cubic SnIrTiLi (F-43m, No. 216)
functional: PBEsol
mean atomic volume: 15.2 A^3/atom

orthorhombic Cd3GeS3Te (Amm2, No. 38)
functional: HSE06
mean atomic volume: 26.5 A^3/atom

tetragonal ordered Ni3Si0.5Ge0.5 (P4/mmm, No. 123), +2% [100] uniaxial strain
functional: r2SCAN
mean atomic volume: 10.8 A^3/atom

tetragonal Bi3Cd4Cs (P4/mmm, No. 123), +2.4% [110] uniaxial strain
functional: AM05
mean atomic volume: 33.5 A^3/atom

monoclinic Ge8S5SeTe2 (P2/m, No. 10)
functional: MACE-MPA-0 (machine-learned potential)
mean atomic volume: 22.2 A^3/atom

MnP-type iridium monosilicide (Pnma, No. 62)
functional: r2SCAN
mean atomic volume: 14.2 A^3/atom
experimental value: volume 13.99 Å³/atom (diffraction)

tetragonal Ga4InHgTe8 (P-42m, No. 111)
functional: BEEF-vdW
mean atomic volume: 34.8 A^3/atom

orthorhombic Ru2CuAg3 (Amm2, No. 38), (001) in-plane biaxial strain of -1.5%
functional: PBEsol
mean atomic volume: 14.6 A^3/atom